the sodium aluminum silicide NaAlSi (P4/nmm) (+1.5% uniaxial strain along [001]) was studied in vdW-DF-cx, where its calculated bandgap energy equals 0.00 eV. Measurements on unstrained NaAlSi (P4/nmm) find a band gap of 0 eV (a metal, no gap).
the gold sulfide Au2S (Pn-3m) was studied in DFT-PBE, where its calculated bandgap energy equals 2.12 eV.
Within PBE+D2, CdCl2-type MgCl2 (-1.2% biaxial strain in the (0001) plane) is found to have a calculated E_g (direct) of 5.758 eV. Experimentally, unstrained MgCl2 (R-3m) has a band gap of 7.5 eV (estimated from Cl K X-ray emission and absorption spectra).
the calcium copper oxide CaCuO2 (P4/mmm) was studied in DFT-PBE, where its volume equals 12.0 Å^3/atom.